Computed values

crystal; symmetry; case; theory; remark; result; observed
ZnMg3S3O; Amm2; -; SevenNet-0 (machine-learned potential); -; heat of formation -1.4 eV atom⁻¹; -
ordered Ta0.25Nb0.75 (110); Fm-3m; 9.3 Å film; PBE; doubtful: it includes the strain energy of another functional's geometry; surface energy σ 2.1 J m⁻²; -
WZrN2; P-6m2; neutral zirconium vacancy, 32-atom cell, from the pure elements; PBEsol; -; formation enthalpy 2.9 eV; -
MoGeSi; I4mm; -; PBEsol; -; "density of states within about 0.2 eV of the Fermi energy 0.125 states/eV per atom; Hill shear modulus 167.6 GPa; Hill-averaged Young's modulus 392.5 GPa; elastic constant C11 378.1 GPa; elastic constant C12 113.8 GPa; elastic constant C13 93.66 GPa"; -
NiPtGe2; Pmc21; -; r2SCAN; -; density of states within about 0.2 eV of the Fermi energy 0.262 states/eV per atom; -
Al2Ti; Cmmm; -; EAM (force field); -; cell volume per atom 17 Å^3/atom; volume 16.09 Å³/atom (diffraction)
PdCo6 (100); C2/m; 11.7 Å film; PBEsol; -; surface energy σ 2.9 J m⁻²; -
Ga6InAs2Sb5; R3m; -; PBEsol; -; "lattice parameter a 4.277 angstrom; lattice parameter c 73.42 angstrom"; -
CuAu-I-type MnNi (110); -; 6.1 Å film; PBE; -; net magnetization 2.2 Bohr magnetons per atom; -
Al3Ag (010); C2/m; 7.4 Å film; PBE+D3(BJ); -; surface energy σ 1.3 J m⁻²; -
ordered GaP0.75As0.25; R3m; phosphorus-site tin (site 1 of 3), 1 in 12; PBE; doubtful: it includes the strain energy of another functional's geometry; energy of substitution 2.0 eV; -
HgPBr; Cm; -; PBE+D3(BJ); -; "lattice parameter a 7.629 angstrom; b lattice parameter 4.369 angstrom; lattice parameter c 5.744 angstrom; mass density 6.056 g/cm3; average nearest-neighbor distance ⟨dNN⟩ 2.389 angstrom; lattice parameter β (conventional cell) 116.9 °"; -
ordered Ge0.1875Si0.8125; Cm; silicon-site phosphorus (site 6 of 13), 1 in 26; MACE-MPA-0 (machine-learned potential); -; energy of substitution 0.0 eV; -
Mg3SSe2; I-4m2; (100) surface, 4.1 Å film; HSE06@PBE; -; ionization energy 6.8 eV; -
Sc2InN3; Immm; neutral N vacancy (site 1 of 2), under +2.4% of biaxial strain in the (001) plane ({110} on the underlying cubic axes), 30-atom cell, from the pure elements; PBEsol; -; formation enthalpy 2.7 eV; -
w-aluminium nitride; -; neutral nitrogen vacancy, 36-atom cell, Al-rich; r2SCAN+D3(BJ)-ATM; -; formation enthalpy 3.5 eV; -
AlKGeO4; P63; -; MACE-MPA-0 (machine-learned potential); -; heat of formation -2.4 eV atom⁻¹; -
BaN2; C2/c; (010) surface, 8.7 Å film; PBEsol; -; density of states within about 0.2 eV of the Fermi energy 0.531 states/eV per atom; -
CuAl2; -; (101) slab, about 10 Å thick, with Ru for the outermost Cu; PBEsol; -; WF 4.7 eV; -
NiCoHfSi2 (100); P4/nmm; 7.4 Å film; r2SCAN; -; WF 4.6 eV; -
cubic argentous oxide (111); -; 10.9 Å film; PBEsol; -; "average nearest-neighbor distance ⟨dNN⟩ 2.041 angstrom; separation of the film's two opposite outermost atomic planes 9.499 angstrom; shortest nearest-neighbor distance 2.013 angstrom"; -
Ga5N2Sb3; C2; -; MACE-MPA-0 (machine-learned potential); -; cell volume per atom 21 Å^3/atom; -
monoclinic zirconium oxide (010); -; 7.9 Å film; PBE; -; EA 1.7 eV; ZrO2 (phase not stated): electron affinity 2.07 eV
ordered In0.5Al0.5Se; -; atomically thin sheet; revTPSS; doubtful: it includes the strain energy of another functional's geometry; heat of formation -0.6 eV atom⁻¹; -